formula & space group & functional & result & experiment \\
\hline
TeSe2 & P21212 & HSE06 & calculated smallest direct band-gap energy E$_{g}$,dir 1.49 eV & - \\
Ra$_{2}$BiCuSe$_{4}$ & Cmc2$_{1}$, no. 36 & HSE06 & calculated smallest direct band-gap energy E$_{g}$,dir 1.95 eV & - \\
BeO & Cmc2$_{1}$, no. 36 & r²SCAN & calculated smallest direct band-gap energy E$_{g}$,dir 8.37 eV & BeO (P63mc): band gap = 10.6 eV \\
Rb$_{2}$CoCl$_{4}$ & Pnma, no. 62 & r2SCAN+U+rVV10 & calculated smallest direct band-gap energy E$_{g}$,dir 3.60 eV & - \\
Cl1 Cr1 Cs1 O3 & R3m, No. 160 & PBE & calculated smallest direct band-gap energy E$_{g}$,dir 2.84 eV & - \\
Cs$_{3}$P$_{7}$ & P4$_{1}$, no. 76 & HSE06 & calculated smallest direct band-gap energy E$_{g}$,dir 3.16 eV; mass per unit volume 2.85 g/cm3; energy above the lowest-energy combination of other phases -49 meV per atom & - \\
GdAlO3 perovskite & Pnma & HSE06 & calculated smallest direct band-gap energy E$_{g}$,dir 6.92 eV; mass per unit volume 7.45 g/cm3 & optical gap = 7.08 eV (host exciton energy), density = 7.44 g/cm³ (perovskite, from unit-cell volume) \\
Lu$_{2}$HfO$_{4}$F$_{2}$ & P-3m1, no. 164 & HSE06 & calculated smallest direct band-gap energy E$_{g}$,dir 6.40 eV; mass per unit volume 9.75 g/cm3; energy above the lowest-energy combination of other phases 65 meV per atom & - \\
LuHTe & Pnma, no. 62 & HSE06 & calculated smallest direct band-gap energy E$_{g}$,dir 2.44 eV & - \\
Na2Se & P63/mmc & HSE06+D3 & calculated smallest direct band-gap energy E$_{g}$,dir 2.71 eV; mass per unit volume 2.83 g/cm3; energy above the lowest-energy combination of other phases 182 meV per atom & Na2Se (fluorite, Fm-3m): density = 2.61 g/cm³ (X-ray) \\
CsNbF$_{6}$ & P6$_{3}$/mmc, no. 194 & HSE06 & calculated smallest direct band-gap energy E$_{g}$,dir 7.88 eV; mass per unit volume 2.35 g/cm3; energy above the lowest-energy combination of other phases 5 meV per atom & - \\
Na$_{7}$NbSiS$_{8}$ & P-4, no. 81 & r²SCAN & calculated smallest direct band-gap energy E$_{g}$,dir 2.53 eV & - \\
Rb$_{6}$Mn$_{7}$F$_{20}$ & C2/m, no. 12 & r2SCAN+U & calculated smallest direct band-gap energy E$_{g}$,dir 3.53 eV & - \\
rock-salt NaBr & Fm-3m, no. 225 & HSE06 & calculated smallest direct band-gap energy E$_{g}$,dir 5.50 eV & band gap = 7.1 eV \\
ZnIn$_{2}$S$_{4}$ & R3m, no. 160 & HSE06 & calculated smallest direct band-gap energy E$_{g}$,dir 1.08 eV & ZnIn2S4 (hexagonal, P63mc): band gap = 2.4 eV (powder, UV-vis diffuse reflectance) \\
CaN$_3$NbSr$_2$ & Cmcm & HSE06 & calculated smallest direct band-gap energy E$_{g}$,dir 1.59 eV & - \\
CuIrO$_{2}$ & R-3m, no. 166 & r²SCAN & calculated smallest direct band-gap energy E$_{g}$,dir 1.70 eV & - \\
Na$_{2}$PdBr$_{4}$ & P2$_{1}$/c, no. 14 & HSE06 & calculated smallest direct band-gap energy E$_{g}$,dir 2.32 eV & - \\
TlSnI3 & R3c & HSE06 & calculated smallest direct band-gap energy E$_{g}$,dir 1.64 eV & - \\
LuY2O4Br & P4/mmm & HSE06 & calculated smallest direct band-gap energy E$_{g}$,dir 3.27 eV; mass per unit volume 6.05 g/cm3; energy above the lowest-energy combination of other phases 174 meV per atom & - \\
CsTaF$_{6}$ & R-3, no. 148 & PBE0 & calculated smallest direct band-gap energy E$_{g}$,dir 9.53 eV; mass per unit volume 4.38 g/cm3; energy above the lowest-energy combination of other phases -71 meV per atom & - \\
FeCl$_{2}$·2H$_{2}$O & Immm, no. 71 & HSE06+D3 & calculated smallest direct band-gap energy E$_{g}$,dir 4.08 eV; mass per unit volume 2.56 g/cm3 & FeCl2(H2O)2 (monoclinic, C2/m): density = 2.39 g/cm³ (298 K) \\
ordered BeI$_{1.5}$Br$_{0.5}$ & P222$_{1}$, no. 17 & HSE06 & calculated smallest direct band-gap energy E$_{g}$,dir 4.86 eV & - \\
TlWF$_{7}$ & P3, no. 143 & HSE06 & calculated smallest direct band-gap energy E$_{g}$,dir 4.73 eV & - \\